Computed values

crystal, space group, system, functional, remark, result, measured
PtS2, P-3m1, -, PBE+D3(BJ), -, average volume per atom 17.3 Å³/atom, volume 18.26 Å³/atom (diffraction)
normal spinel CuGa2O4, -, -, LDA, -, net magnetic moment μ 0.14 μ_B/atom, -
Ba2ZrSnO6, P4/mmm, -, PBEsol, doubtful, directionally averaged hole effective mass (harmonic mean) 1.335 m0, -
TiNiGe2, Pmn21, -0.75% biaxial strain in the (001) plane, SevenNet-l3i5 (machine-learned potential), -, ΔE vs. the undeformed cell 1.046 meV per atom; ⟨σ_∥⟩ (tension positive) -1.491 GPa, -
Mg3ZnSeTe3, R3m, -, PET-MAD-S 1.6 (machine-learned potential), -, shear modulus (VRH average) 15.01 GPa; E_Hill 40.05 GPa; elastic stiffness constant C11 66.02 GPa; elastic stiffness constant C12 29.32 GPa; elastic stiffness constant C13 25.17 GPa; elastic stiffness constant C33 72.02 GPa, -
Ba3GeS4, Pm-3m, -, PBEsol, -, lowest zone-centre optic mode frequency (negative when imaginary) -214.1 cm^-1, -
SnSeTe, P63mc, -, rev-vdW-DF2, -, ΔE_f -0.09 eV/atom, -
Ni6Si2Ge, P-6, -, PBEsol, -, ΔE_f -0.54 eV/atom, -
TiCrCN, R3m, -, SevenNet-0 (machine-learned potential), not the ground state, ΔE_f -0.79 eV/atom, -
Co2ZrSi2, I4/mmm, -3% biaxial strain in the (110) plane, PBEsol, -, "near-Fermi-level density of states (DOS, window half-width ≈ 0.2 eV) 0.571 states/eV per atom", -
H2CdO2, P-3m1, -, vdW-DF-C09, -, ΔE_f -1.17 eV/atom, "formation enthalpy -560.7 kJ/mol (298.15 K, precipitated)"
Pb3Cd2Se5, C2/m, -1% biaxial strain in the (001) plane, r2SCAN, -, longest center-to-vertex distance in the Cd coordination polyhedron 3.008 Å; ε_zz (z normal to the (001) plane) 0.742 %, -